VSrO₂H [P4/mmm] by GAM -> electronic density of states near the Fermi level (within about 0.4 eV) 0.502 states/eV per atom, maximum local spin moment 1.653 μB; vs lab value: ordered moment 1.56 μB (for V)
PbGe₁₄Si [P3m1], at 2 GPa by HSE06 hybrid DFT -> electronic density of states near the Fermi level (within about 0.4 eV) 0.079 states/eV per atom
Cu₄Zr₄Si₃Ge [Pm] by r²SCAN+rVV10 -> electronic density of states near the Fermi level (within about 0.4 eV) 0.409 states/eV per atom
Al₄Cu₂NiRh [Immm] by HSE06 hybrid DFT -> electronic density of states near the Fermi level (within about 0.4 eV) 0.235 states/eV per atom